| Formula | Symmetry | System | Method | Mean atomic volume [Å3/atom] | observed |
|---|---|---|---|---|---|
| LiBC | P63/mmc | at 12 GPa | PW91 | 7.1 | - |
| ordered Ge₀.₂₅Si₀.₇₅ | R3m | - | DFT-PBEsol | 20.6 | - |
| YNiSb | F-43m | - | DFT-PBEsol | 20.6 | volume = 20.96 Å³/atom (diffraction) |
| ordered ZnTe₀.₇₅S₀.₂₅ | P-43m | - | PET-OMAD-S (machine-learned potential) | 25.6 | - |
| bcc Li | - | - | DFT-PBEsol | 20.2 | volume = 21.61 Å³/atom (293 K, diffraction) |
| AuCu3-type YPt₃ | - | +1% biaxial strain parallel to (001) | DFT (r2SCAN) | 17.3 | unstrained YPt3 (Pm-3m): volume = 16.84 Å³/atom (diffraction) |
| niccolite (NiAs) | - | P = 4 GPa | DFT-PBEsol | 13.6 | NiAs (P63/mmc) at ambient pressure: volume = 14.07 Å³/atom (diffraction) |
| cubic Laves phase LaRh₂ | - | - | PET-MAD-S 1.6 (machine-learned potential) | 18.8 | volume = 18.49 Å³/atom (diffraction) |
| YZr₃B₈ | P6/mmm | - | DFT-PBEsol | 10.5 | - |
| calcite-type ScBO3 | R-3c | at 3 GPa | DFT-PBEsol | 9.8 | ScBO3 (R-3c) at ambient pressure: volume = 9.93 Å³/atom (diffraction) |
| rocksalt ZrC | - | - | DFT-PBE | 13.1 | volume = 12.98 Å³/atom (298 K, diffraction) |
| TiMoGe₂ | P4mm | - | PET-MAD-S 1.6 (machine-learned potential) | 15.5 | - |
| CaMg₂Sb₂ | P-3m1 | -1.5% biaxial strain parallel to (0001) | PET-OMat-S (machine-learned potential) | 28.3 | unstrained CaMg2Sb2 (P-3m1): volume = 28.51 Å³/atom (diffraction) |
| zinc-blende BeSe | F-43m | -0.75% biaxial strain in the (001) plane | rSCAN | 17.0 | - |
| B2 RuAl | Pm-3m | - | DFT (r2SCAN) | 13.3 | volume = 13.39 Å³/atom (diffraction) |
| TaNbC | P3m1 | - | DFT-PBEsol | 13.7 | - |
| HfSiC₂ | P3m1 | - | DFT (r2SCAN) | 13.1 | - |
| Ta | Im-3m | +2% biaxial strain in the (001) plane | PET-OMAD-S (machine-learned potential) | 17.8 | unstrained Ta (Im-3m): volume = 18.01 Å³/atom (diffraction) |
| AlN | - | +4.5% biaxial strain parallel to (0001) | DFT-PBEsol | 11.1 | unstrained AlN (P63mc): volume = 10.43 Å³/atom (diffraction) |
| KLaO₂ | R-3m | - | DFT (LDA) | 17.6 | volume = 18.49 Å³/atom (diffraction) |
| rhombohedral NaN₃ | - | -0.8% biaxial strain parallel to (0001) | DFT-PBEsol | 14.4 | - |
| antifluorite K₂S | - | P = 6 GPa | PET-MAD-S 1.6 (machine-learned potential) | 27.7 | K2S (Fm-3m) at ambient pressure: volume = 33.65 Å³/atom (diffraction) |
| VF₂ | Fm-3m | - | DFT-PBEsol | 11.0 | VF2 (P42/mnm): volume = 12.44 Å³/atom (diffraction) |
| AgSn₃ | I4/mmm | - | AM05 | 23.9 | - |